First-principles data

r²SCAN+rVV10 predicts that BaN2 (I4/mmm, no. 139) has a largest atomic moment of 0.23 μB, a magnetisation of 0.00 T, a size of the spin polarisation at Fermi level of 0.00 % and a lead of parallel spins over the best other order of -52.7 meV per magnetic atom.

r2SCAN predicts that TbTiSi (P4/nmm, no. 129) (remark: 4f moments left out) has a largest atomic moment of 0.69 μB, a magnetisation of 0.08 T, a size of the spin polarisation at Fermi level of 28 % and a lead of parallel spins over the best other order of 42 meV per magnetic atom. In the lab, it shows an ordered moment of 8.5 μB (for Tb, 2 K, neutron powder diffraction).